monoclinic InSc2YN4 (space group P2/m), (001) biaxial strain, ε∥ = +3.6%, ε⊥ = 0 / DFT-PBEsol / mean electron effective mass 0.29 m_e
tetragonal barium oxide (BaO) (space group P4/nmm), fixed PbO cell / PBE+D3(BJ) / mean electron effective mass 0.46 m_e; vs experimental value: unstrained BaO (phase not stated): electron mass = 0.59 m_e (600 K, Hall mobility)
monoclinic ordered Hf0.25Zr0.75O2 (space group Pm), -2.4% (001) biaxial strain / DFT-PBE (remark: doubtful) / mean electron effective mass 3.19 m_e
MgLa2O4 (space group I4/mmm) / DFT-PBE / mean electron effective mass 0.63 m_e
rhombohedral ordered Mg0.5Zn0.5Se (space group R3m) / DFT (LDA) / mean electron effective mass 0.12 m_e
cubic strontium titanate / rSCAN / mean electron effective mass 0.60 m_e; vs experimental value: electron mass = 1.5 mₑ (a cyclotron mass, at a low temperature, by quantum oscillations, on electron-doped single crystals)
trigonal Al5GaP3As3 (space group P3m1), -1% (0001) biaxial strain / DFT-PBEsol / mean electron effective mass 0.32 m_e
SnCSiO6 (space group P2) / DFT-PBE / mean electron effective mass 0.66 m_e
monoclinic CaCdMg2Se4 (space group Cm), +2% (001) biaxial strain / DFT-r2SCAN / mean electron effective mass 0.22 m_e
cubic TaPb2AlO6 (space group Fm-3m) / rSCAN / mean electron effective mass 0.28 m_e
tetragonal SnSrO2 (space group P4mm) / r2SCAN+rVV10 / mean electron effective mass 0.58 m_e
tetragonal Th2N2Te (space group I4/mmm) / DFT (LDA) / mean electron effective mass 0.47 m_e
stishovite (SiO2) (space group P42/mnm) / DFT-PBE (remark: doubtful: the differences between the cells may be largely numerical noise or rounding) / mean electron effective mass 0.42 m_e; vs experimental value: SiO2 (amorphous): electron mass = 0.5 m_e (film, tunnelling effective mass, thermally grown thin oxide, Fowler-Nordheim tunnelling)
orthorhombic lithium metasilicate (Li2SiO3) (space group Cmc21), -3.6% (001) biaxial strain / DFT-r2SCAN / mean electron effective mass 0.57 m_e
Zr3Sn3N8 (space group R-3m) / vdW-DF-cx / mean electron effective mass 0.52 m_e
orthorhombic Ti2HfSiO8 (space group Pmmm), at 7.5 GPa / DFT-PBEsol / mean electron effective mass 0.94 m_e
trigonal ordered CdS0.75Se0.25 (space group P3m1) / optB88-vdW / mean electron effective mass 0.09 m_e
orthorhombic ordered Ga0.2Al0.8P (space group Imm2), at 0.5 GPa / revTPSS (remark: doubtful) / mean electron effective mass 0.32 m_e
trigonal AlGa2N3 (space group P3m1) / GLLB-SC / mean electron effective mass 0.23 m_e
tetragonal strontium bismuth tantalate, (001) biaxial strain, ε∥ = -3%, ε⊥ = 0 / DFT-r2SCAN / mean electron effective mass 0.43 m_e
Sc5In2GaN8 (space group Cm), +1.5% uniaxial strain along [100], other dimensions held / LAK / mean electron effective mass 0.48 m_e
monoclinic ordered LuGa0.5Al0.5O3 (space group Cm) / DFT-PBE / mean electron effective mass 0.35 m_e
Sn2GeSiO8 (space group P1) / DFT-PBEsol / mean electron effective mass 0.24 m_e
Cd4Zn2Se3Te3 (space group Cm), -3.6% uniaxial strain along [010], other dimensions held / DFT-PBE / mean electron effective mass 0.06 m_e